First-principles data

Q: What does r²SCAN give for ordered Mg₀.₅Zn₀.₅O [R-3m] (under uniaxial strain of -2% in the [0001] direction)?
A: The static εr is 15.0.

Task: estimate the GGA-PBE result for willemite-II Si₃N₄ (+3% biaxial strain in (001), no Poisson relaxation).
Answer: static εr 9.7
When unstrained Si3N4 (phase not stated) is measured, the static permittivity is 7 (298 K).

Task: estimate the GGA-PBE result for ZnSiN₂ [R-3m].
Answer: static εr 53.8

Task: estimate the GGA-PBE result for cubic BaZrO3 [Pm-3m] (started as Pm-3m).
Answer: static εr 66.7
In the lab, it shows a static permittivity of 40 (cubic perovskite, ceramic, 10 K, dielectric spectroscopy).

Q: What does GGA-PBEsol give for B1 AgCl?
A: The static εr is 12.2.
When AgCl (Fm-3m) is measured, the static permittivity is 12.3 (at 2 MHz).

Q: What does GGA-PBE give for GeSnO4 [Cmmm] (remark: doubtful)?
A: The static εr is 14.6.

Task: estimate the GGA-PBEsol result for alpha-CuAlCl₄ (under uniaxial strain of +1% in the [001] direction).
Answer: static εr 4.7

Q: What does GGA-PBEsol give for Al3P2As [P3m1]?
A: The static εr is 10.8.

Q: What does PBE+D3(BJ) give for 2H-SnS₂ [P-3m1]?
A: The static εr is 15.3.
In the lab, SnS2 (P-3m1) shows a static permittivity of 6.2 (along c, infrared reflectivity).

Q: What does GGA-PBE give for In₃ScO₆ [R3] (at the lattice parameters of In₃GaO₆)?
A: The static εr is 13.7.

Task: estimate the GGA-PBE result for KO4I [I41/a].
Answer: static εr 6.4
As measured, it has a static permittivity of 5.09 (scheelite structure, polycrystal, 298 K).

Q: What does GGA-PBEsol give for sulvanite Cu₃NbS₄?
A: The static εr is 7.0.

Task: estimate the GGA-PBEsol result for α-quartz GeO₂ (biaxially strained by +2% in the (0001) plane).
Answer: static εr 6.3
Experimentally, unstrained GeO2 (phase not stated) has a static permittivity of 7.44 (in the basal plane, 298 K, infrared).

Task: estimate the PBE+D3(BJ) result for WMoS₂Se₂ [P3m1] (biaxially strained by -3% in the (0001) plane).
Answer: static εr 13.4

Q: What does GGA-PBEsol give for ordered Ge₀.₅Si₂.₅N₄ [I-4] (biaxially strained by +3% in the (100) plane)?
A: The static εr is 10.1.

Task: estimate the GGA-PBE result for AgBr [F-43m] (biaxially strained by +1% in the (001) plane) (remark: doubtful).
Answer: static εr 7.6
As measured, unstrained AgBr (face centered cubic, Fm-3m) has a static permittivity of 13.1.